Calculations on ordered Sn0.75Si0.25O2 [No. 12] with PBE yield a lattice constant a of 9.237 Å, a lattice constant b of 6.210 Å, a lattice constant c of 4.720 Å, a density of 6.283 g/cm³, a mean distance to the nearest neighbour of 1.921 Å and a β of the conventional cell of 90.11 °.
Calculations on Ta2MoVC4 [No. 166] ((0001) biaxial strain, ε = +1%) with PBEsol yield a strain normal to the (0001) plane of -0.726 %.
With rev-vdW-DF2, we obtain for GeSe [No. 186] an energy relative to the rocksalt structure of 154.0 meV/atom.
Calculations on SrZrSe3 [No. 194] (pressurized to 2 GPa) with r2SCAN (remark: doubtful) yield a density of states within about 0.2 eV of the Fermi level of 0.139 states/eV per atom.
Experiment gives CuSe (P63/mmc) a = 3.93, c = 17.22 Å (klockmannite) and a density of 5.99 g/cm³ (klockmannite (α)). Calculations on klockmannite CuSe [P63/mmc] with PBEsol yield a lattice constant a of 3.968 Å, a lattice constant c of 17.21 Å, a density of 6.052 g/cm³, a mean distance to the nearest neighbour of 2.352 Å, a shortest distance from Cu to its first shell of neighbours of 2.291 Å and a longest distance from Cu to its first shell of neighbours of 2.444 Å.
Calculations on a two-dimensional (2D) nanosheet of AgP2BiSe6 with revPBE+D3(BJ) (remark: without LO-TO splitting) yield a highest zone-center phonon of 444 cm-1.
With r2SCAN, we obtain for AuBiNF [No. 156] an electron effective mass of 0.44 m_e.
With SCAN, we obtain for HfZrSiO6 [P3m1] (remark: doubtful: it includes the strain energy of another functional's geometry) a formation energy of -3.10 eV/atom.
With GLLB-SC, we obtain for ordered ZnS0.5Se0.5 [No. 115] a hole mass (harmonic mean over directions) of 0.333 m_e.
Calculations on TaWNi6 [P-6m2] (-2.4% biaxial strain in the (0001) plane) with PBEsol yield a volume of 11.3 Å³/atom.
With PBE, we obtain for CuGaO2 [No. 156] (pressurized to 6 GPa) (remark: doubtful: the average over energy may be far from the value at the Fermi level itself, and can even change the other way) a density of states within about 0.2 eV of the Fermi level of 0.415 states/eV per atom.
Calculations on W4FeNiB4 [No. 12] with MACE-MPA-0 (machine-learned potential) yield a formation energy of -0.44 eV/atom.
Calculations on ferroelectric orthorhombic HfO2 (shear strain of +3% between the [100] and [010] directions) with PET-MAD-S 1.6 (machine-learned potential) yield an energy relative to the unstrained cell of 4.142 meV/atom and a shear stress of 3.975 GPa.
With MACE-MPA-0 (machine-learned potential), we obtain for CdCu5O6 [No. 156] a lowest optical phonon at the zone centre (negative if imaginary) of 26.28 cm⁻¹.
With r2SCAN, we obtain for VCo2Ge [No. 225] (pressurized to 4 GPa) a density of states within about 0.2 eV of the Fermi level of 0.681 states/eV per atom, a mean Fermi velocity of 2.215 10⁵ m/s, a spin polarisation near the Fermi level of 99.98 % and a largest spin moment on one atom of 1.157 μB.
With PBEsol, we obtain for Pb2ZrTiO6 [No. 25] (remark: without LO-TO splitting) a highest zone-center phonon of 714 cm-1.
With RPBE, we obtain for TiTa3NbC5 [R3m] (-2% uniaxial strain along [0001]) a density of states within about 0.2 eV of the Fermi level of 0.281 states/eV per atom.
Calculations on MgInAlO4 [No. 160] with PBEsol yield a calculated smallest direct gap of 2.784 eV.
Calculations on Li4GeSiSe6 [No. 8] with PET-OMat-S (machine-learned potential) yield a lowest optical phonon at the zone centre (negative if imaginary) of 49.54 cm⁻¹.
With r2SCAN, we obtain for K2TaNbO6 [R3m] (-1.5% biaxial strain in the (11-20) plane) a volume of 12.6 Å³/atom.
As measured, unstrained SiO2 (P6222) has a volume of 13.23 Å³/atom (diffraction). Calculations on SiO2 [P6222] (+1.5% uniaxial strain along [1-100]) with BKS (force field) yield a volume of 13.9 Å³/atom.
Calculations on Sc3YB2N6 [No. 8] ((100) biaxial strain, ε = -1%) with PBEsol yield a volume of 14.3 Å³/atom.
Calculations on CsLiAu2Cl6 [No. 119] (pressurized to 1.5 GPa) with PBEsol yield a lattice constant a of 7.076 Å, a lattice constant c of 10.35 Å, a density of 4.783 g/cm³ and a mean distance to the nearest neighbour of 2.577 Å.
Calculations on Ga2Al2N3P [Cm] with revPBE yield a calculated band gap of 0.00 eV.
With PBE, we obtain for In2GaP3 [No. 44] a calculated band gap of 0.92 eV.
Experiment gives unstrained TiN (rock-salt, Fm-3m) a bulk modulus of 318 GPa. Calculations on TiN (lattice fixed to that of InN) with PBEsol yield a bulk modulus of 57 GPa.
Calculations on Cd2SeS [Pmn21] (+0.5% biaxial strain in the (001) plane) with revPBE (remark: doubtful) yield a hole mass (harmonic mean over directions) of 0.257 m_e.
With r2SCAN, we obtain for VN [No. 194] (initial space group P63/mmc) a density of states within about 0.2 eV of the Fermi level of 0.376 states/eV per atom.
Calculations on B2 CoFe [No. 221] (uniaxial [110] strain of -3%, laterally clamped) with MEAM (force field) yield an energy relative to the unstrained cell of 13.61 meV/atom and a uniaxial stress, positive in tension of -12.89 GPa.
Calculations on RbLiBi2O6 [No. 155] with PBE (remark: doubtful: it includes the strain energy of another functional's geometry) yield a formation energy of -1.00 eV/atom.
As measured, Al0.25Ga0.75N (alloy, amorphous) has an optical gap of 4.1 eV (film, from transmission cutoff near 300 nm, UV-visible transmission). Calculations on Ga3AlN4 [P-43m] with PBE0@PBE yield a calculated band gap of 4.31 eV.
Calculations on Ta3SbN4O4 [No. 8] with PET-OMat-S (machine-learned potential) yield a bulk modulus of 209 GPa.